Computed values

ZrNbSe2Te2 (space group P2/m), point defect Bi(Te), substituted fraction x = 1/8 by DFT-LDA (remark: doubtful: it includes the strain energy of another functional's geometry) => substitution energy 1.23 eV
Sr2MoAgO6 (space group C2/m) by DFT (PBEsol) => formation energy -2.12 eV/atom
M'-YTaO4 (space group P2/c) by TPSS => computed widest gap near the Fermi level 4.164 eV, computed gap between filled and empty levels 4.164 eV; vs experiment: optical gap 5.1 eV (at an unstated temperature, from absorption and luminescence, on a powder)
Mg4Co (space group C2/c), (0 0 1) facet, thickness t = 15.6 Å by HISS (remark: doubtful: it includes the strain energy of another functional's geometry) => surface energy 0.94 J/m2